Computed values

formula; symmetry; theory; remark; result; experiment
CsMo2O2(PO4)(P2O7); #13; r2SCAN+U; -; "electron mass (at 5° from a) 11 m_e; electron mass (at 5° from the normal to the ab plane) 31 m_e"; -
Ti2InN MAX phase; -; r2SCAN; -; "quadrupole coupling size (In) 413 MHz; highest NQR line (In) 68.8 MHz; field gradient Vzz (N) -0.04 ×10²¹ V/m²; field gradient's asymmetry (N) 0.00; quadrupole coupling size (N) 0.021 MHz; highest NQR line (N) 0.016 MHz"; -
K3Cr4O12(PO4); #9; r2SCAN; -; theoretical band gap 3.10 eV; -
orthorhombic LaYbO3; #62; r2SCAN; -; "other spins edge below the valence band top 0.55 eV; other spins edge above the conduction band bottom 3.30 eV"; -
KSmF4; #62; r2SCAN; -; electron effective mass 0.76 electron masses; -
thortveitite-type In2Ge2O7; -; r2SCAN; -; "electrons per atom (filled shells, Ge 4p) 1.0; band centre from the valence band top (filled shells, Ge 4p) -3.75 eV; electrons per atom (filled shells, O 2p) 5.0; band centre from the valence band top (filled shells, O 2p) -2.01 eV"; -
Zr2PtZn; #38; r2SCAN; -; "mean Bader basin volume (Zr) 15.2 Å³; mean Bader basin volume (Pt) 26.0 Å³; mean Bader basin volume (Zn) 19.4 Å³"; -
ordered Ba1.5Ca0.5Pd; #12; r2SCAN+rVV10; -; theoretical band gap 0.00 eV; -
CaZn(SO4)2; #147; r2SCAN; -; "hole mass (in the ab plane) 3.3 m_e; hole mass (along c) 2.9 m_e"; -
Ba3Ca2Au2; C2/m; r2SCAN; -; "shear modulus 8.6 GPa; Young's modulus 22.1 GPa; Poisson ratio 0.28; density 5.22 g/cm³; hydrostatic bulk modulus 16.1 GPa; universal anisotropy index 1.5"; -
GaTaF6; Fm-3m; HSE06; -; theoretical band gap 5.34 eV; -
CsPuVCl6; P312; r2SCAN+U+rVV10 shifted to the HSE06 gap; -; "refractive index at long wavelengths 1.61; electronic permittivity 2.60; refractive index at 589 nm 1.63; birefringence at long wavelengths 0.024; birefringence at 589 nm 0.027; Abbe number 51"; -
Sc4Fe3Al16; #123; r2SCAN; -; "electrons per atom (filled shells, Sc 3d) 2.1; band centre from the Fermi level (filled shells, Sc 3d) -2.05 eV; electrons per atom (filled shells, Fe 3d) 7.1; band centre from the Fermi level (filled shells, Fe 3d) -2.07 eV; electrons per atom (filled shells, Al 3p) 2.2; band centre from the Fermi level (filled shells, Al 3p) -3.45 eV"; -
CaCuO2; #11; r2SCAN; -; "electron density of states mass 5.4 m_e; effective density of conduction states at 300 K 3.1e+20 per cm³; distance to the next conduction band of its spin 0.04 eV; hole mass 1.8 m_e; hole density of states mass 6.5 m_e; effective density of valence states at 300 K 4.1e+20 per cm³"; -
W3Al2GeSi3; #5; r2SCAN; -; "plasma frequency 2.83 eV; rms Fermi velocity 3.27 ×10⁵ m/s; resistivity times mean free path 22.9 ×10⁻¹⁶ Ω m²; lowest plasma frequency 2.30 eV; highest plasma frequency 3.65 eV; resistivity times mean free path along best axis 15.9 ×10⁻¹⁶ Ω m²"; -
FrSc5Se8; #12; r2SCAN+rVV10; -; "electrons per atom (filled shells, Sc 3d) 1.6; electrons per atom (filled shells, Se 4p) 4.8; band centre from the valence band top (filled shells, Se 4p) -2.17 eV"; -
Ag2CuGeS4; #82; r2SCAN; metallic, and in good metals electrons carry most of the heat; "electronic thermal conductivity by Wiedemann Franz at 300 K 7.1 W/(m K); bulk over shear modulus 3.94; longitudinal sound speed 4.41 km/s; transverse sound speed 1.92 km/s; mean sound speed 2.17 km/s; Debye temperature 235 K; minimum lattice thermal conductivity 0.61 W/(m K)"; -
ZrVAl; #99; r2SCAN; -; "mean Bader basin volume (Zr) 17.7 Å³; mean Bader basin volume (V) 14.5 Å³; mean Bader basin volume (Al) 19.9 Å³"; -
Ge2ON2; Cc; r2SCAN; -; "electron density of states mass 0.31 m_e; effective density of conduction states at 300 K 4.3e+18 per cm³; distance to the next conduction band 2.58 eV; hole mass 3.0 m_e; hole density of states mass 4.8 m_e; effective density of valence states at 300 K 2.7e+20 per cm³"; -
Y4CuSn8; Pmm2; r2SCAN; -; "colour CIELAB (L*) 79; colour CIELAB (a*) 0.00; colour CIELAB (b*) 1; colour CIELAB (C*) 1"; -
Sr3Cu2Ga4; #12; r2SCAN; -; states at the Fermi level 0.47 per eV per atom; -
NiCo2Te6; #162; r2SCAN+rVV10; -; "electrons per atom (filled shells, Ni 3d) 8.8; band centre from the Fermi level (filled shells, Ni 3d) -2.51 eV; electrons per atom (filled shells, Co 3d) 8.0; band centre from the Fermi level (filled shells, Co 3d) -1.71 eV; electrons per atom (filled shells, Te 5s) 1.9; band centre from the Fermi level (filled shells, Te 5s) -11.63 eV"; -
Li2CaPbF8; #82; r2SCAN; -; "energy above hull 5 meV/atom; cohesive energy 4.29 eV/atom; density 4.88 g/cm³; formation energy with spin-orbit coupling -3.007 eV/atom"; -
NaCa2EuF8; I4/mmm; r2SCAN; -; formation energy -3.96 eV per atom; -
Ca2LaSnO; #123; r2SCAN; -; bulk modulus 64 GPa; -
Nd2US5; #62; r2SCAN shifted to the HSE06 gap; -; "refractive index at 589 nm (along a) 2.88; refractive index at 589 nm (along b) 3.00; refractive index at 589 nm (along c) 2.95"; -
Ca3Ni2Rh2As4; #164; r2SCAN; -; "reflectance (450 nm) 41 %; reflectance (550 nm) 51 %; reflectance (633 nm) 42 %; reflectance (650 nm) 41 %"; -
LaSe2; #100; HSE06; -; "theoretical least direct gap 1.22 eV; theoretical band gap with spin-orbit coupling 0.70 eV"; LaSe2 (P21/c): band gap 1.06 eV (film, optical transmission)
TaPd5Al4; #123; r2SCAN; metallic, and in good metals electrons carry most of the heat; "bulk over shear modulus 3.03; longitudinal sound speed 5.30 km/s; transverse sound speed 2.53 km/s; mean sound speed 2.85 km/s; Debye temperature 348 K; minimum lattice thermal conductivity 0.97 W/(m K)"; -
Cs2Cu2NpTe4; #12; r2SCAN+rVV10; -; "nearest neighbours (Cu–Te) 2.62 Å; nearest neighbours (Np–Te) 3.03 Å; nearest neighbours (Cs–Te) 3.73 Å"; -
Cs4CdGe2O7; #2; r2SCAN shifted to the HSE06 gap; -; "refractive index at 589 nm (at 18° from c) 1.70; refractive index at 589 nm (at 13° from a) 1.71; refractive index at 589 nm (at 41° from b) 1.75"; -
RbLaTiS4; #11; HSE06; -; theoretical band gap 3.13 eV; -